DFT results

In the lab, ZrO2 (tetragonal, P42/nmc) at ambient pressure shows a band gap of 5.8 eV. HSE06@PBE gives ZrO2 (P4_2/nmc, #137) (at p = 2 GPa) a calculated band gap of 6.07 eV. As measured, Cu0.8Ni0.2 (alloy) has a band gap of 0 eV (metallic, no gap). SCAN predicts that NiCu4 (R-3m) has a calculated band gap of 0.00 eV. As measured, HfO2 (phase not stated) has a band gap of 6.0 eV (gate dielectric). r²SCANh gives rutile HfO2 (P4_2/mnm, #136) a calculated band gap of 5.39 eV. In the lab, unstrained WSe2 (P63/mmc) shows a band gap of 1.2 eV (indirect). r²SCAN+rVV10 predicts that 2H-WSe2 ((0001) in-plane biaxial strain of +2%, no out-of-plane cell relaxation) has a calculated band gap of 1.00 eV. Experiment gives unstrained LaAlO3 (perovskite) a band gap of 5.6 eV (d-state bandgap). GW (G0W0@PBE) predicts that cubic perovskite LaAlO3 (under biaxial strain of +0.75% in the (001) plane) has a calculated band gap of 4.62 eV. GW (G0W0@PBE) predicts that InAlPAs (P3m1, #156) has a calculated band gap of 1.96 eV. As measured, SiC (F-43m) has a band gap of 2.2 eV (β (cubic, diamond-type)). GW (G0W0@LDA) predicts that zinc-blende SiC has a calculated band gap of 2.26 eV. r2SCAN predicts that Cu2CdSnTe2S2 (Fmm2, #42) (remark: doubtful: so small a gap may close between the k-points) has a calculated band gap of 0.03 eV. PBEsol predicts that TiV2 (Fd-3m, #227) ([111] axis strained uniaxially by -0.75%) has a calculated band gap of 0.00 eV. optB88-vdW gives TaW3S8 (Pmm2, #25) a calculated band gap of 0.00 eV. HSE06@PBE gives In8P7As (R3, #146) (remark: doubtful: the step to a band edge, which was taken from another method's bands, may not hold here) a calculated band gap of 0.00 eV. PBEsol gives La2ScAlO6 (I4/m, #87) (cell parameters taken from Lu2ScAlO6) a calculated band gap of 3.51 eV. HSE06 gives Ba3Si2 (P43212) a calculated band gap of 0.83 eV. LDA predicts that ScAlO3 (R3c) has a calculated band gap of 4.66 eV. PBE gives CuAlO2 (Cmc21) (at 2.5 GPa) a calculated band gap of 0.25 eV. HSE06 gives HgSTe4 (Pmmn, #59) a calculated band gap of 0.00 eV. LAK gives HfW3C2 (P6_3/mmc, #194) (under biaxial strain of -1% in the (0001) plane) a calculated band gap of 0.00 eV. LDA predicts that Mo4As3P (C2) (+0.5% biaxial strain in the (100) plane) has a calculated band gap of 0.00 eV. LDA predicts that PbHgS2 (R3m, #160) (at p = 4.5 GPa) (remark: doubtful: the gap is so narrow that the bands may be crossed or inverted) has a calculated band gap of 0.08 eV. Measurements on GeS (Pnma) find a band gap of 1.59 eV (single crystal, room-temperature absorption). PBE0 gives orthorhombic GeS (Pnma) a calculated band gap of 2.70 eV. PBEsol predicts that Al3InN4 (P6_3mc, #186) (under biaxial strain of +3% in the (0001) plane) has a calculated band gap of 2.28 eV. HSE06 gives a 2D sheet of Hf2TiS3Se3 a calculated band gap of 1.14 eV. PBE gives CoPt3Si8 (Cmmm, #65) (+3% strain along [001], no Poisson relaxation) a calculated band gap of 0.00 eV. LAK gives Ba2TiTaO6 (P4/mmm) a calculated band gap of 0.00 eV.